First-principles data

compound & space group & case & functional & remark & result & lab value \\
\hline
BeAl & P-6m2 & at 8 GPa & LDA & - & a-axis lattice constant 2.623 angstrom; lattice parameter c 3.866 angstrom; calculated density 2.594 g/cc; average nearest-neighbor distance 2.456 angstrom; shortest Be–X distance (X in the first shell) 2.456 angstrom; d$_{max}$ from Be to its first coordination shell 2.623 angstrom & - \\
Hf$_5$WN$_6$ & P4/mmm & - & GGA-PBEsol & - & mean density of states in a window of roughly ±0.4 eV centred on E$_F$ 0.370 states/eV per atom & - \\
GaInAlN$_3$ & P4mm & - & PET-OMat-S (machine-learned potential) & without LO-TO splitting & top zone-centre optical mode 733 cm^-1 & - \\
ScAlO3 & R3 & -1.5% biaxial strain in the (0001) plane & GGA-PBEsol & - & a-axis lattice constant 4.977 angstrom; lattice parameter c 27.45 angstrom; calculated density 4.058 g/cc; average nearest-neighbor distance 1.919 angstrom; shortest Sc–X distance (X in the first shell) 1.978 angstrom; d$_{max}$ from Sc to its first coordination shell 2.200 angstrom & unstrained ScAlO3 (perovskite, Pnma): density 4.28 g/cm³ \\
InAlPAs & P3m1 & - & PBE0@PBE & - & theoretical smallest direct gap 2.616 eV & - \\
cubic perovskite LAO & - & uniaxial ε_[110] = +3%, ε$_⊥$ = 0 & PBE+D3(BJ) & - & m$_h$* (harmonic average over directions) 0.874 m_0; energy relative to the unstrained structure 11.50 meV/atom; uniaxial normal stress (compression negative) 10.90 GPa & - \\
L12 FeNi$_3$ & - & +1.5% strain applied along the [001] axis & GGA-PBEsol & - & DOS at the Fermi level 0.766 states/eV per atom; Fermi-surface average of v$_F$ 3.239 10⁵ m/s; spin polarisation near the Fermi level -60.77 %; max. atomic spin moment m$_s$ 2.868 Bohr magnetons; energy relative to the unstrained structure 1.400 meV/atom; uniaxial normal stress (compression negative) 2.939 GPa & unstrained Fe0.25Ni0.75 (Pm-3m): ordered moment 3.1 μB (single crystal, for Fe, 300 K, atomically ordered, neutron scattering) \\
MoRu & P4/mmm & using the MoCu cell parameters & GGA-PBEsol & - & mean density of states in a window of roughly ±0.2 eV centred on E$_F$ 1.162 states/eV per atom; Fermi-surface average of v$_F$ 5.785 10⁵ m/s & - \\
Al$_2$Sn & I4/mmm & - & PET-OMAD-S (machine-learned potential) & doubtful: it relaxed to a cell whose proportions differ from the given one's by over 8% & formation enthalpy 0.1 eV/atom & - \\
8H-silicon carbide & - & (0001) plane strained biaxially by +0.8% & PBE+D3 & - & average electron effective mass 0.38 m_0 & unstrained SiC (alpha, wurtzite, P63mc): electron mass 0.6 m_e (300 K) \\
diamond (carbon) & - & (001) plane strained biaxially by +1.5% & LDA & - & energy relative to the unstrained structure 9.139 meV/atom; direction-averaged in-plane stress σ$_{ip}$ (positive for tension) 17.24 GPa & - \\
CuBiBr4 & R-3m & - & PBE+D3(BJ) & doubtful & m$_h$* (harmonic average over directions) 1.331 m_0 & - \\
ZnSnF6 & Pm & +2% biaxial strain in the (100) plane & PBE+D3(BJ) & - & theoretical VBM–CBM gap 1.8 eV & - \\
AlPO$_4$ (aluminium phosphate) & I$\bar{4}$ & - & GGA-PBEsol & - & G$_{VRH}$ 21.22 GPa; E$_{Hill}$ 46.20 GPa; elastic constant C$_{11}$ 64.34 GPa; elastic constant C$_{12}$ -28.44 GPa; elastic constant C$_{13}$ 12.25 GPa & AlPO4 (berlinite, P3121): shear modulus 33 GPa (single crystal, 298 K, isotropic average) \\
Sr2MgWO6 & I4/m & +0.8% uniaxial strain along [001] & GGA-PBEsol & - & energy relative to the unstrained structure 0.425 meV/atom; uniaxial normal stress (compression negative) 1.531 GPa & - \\
Fe (iron) & Fm$\bar{3}$m & alternating spin-up and spin-down (001) planes & GGA-PBEsol & - & cell volume per atom 10 Å^3/atom & Fe (Fm-3m): volume 11.58 Å³/atom (diffraction) \\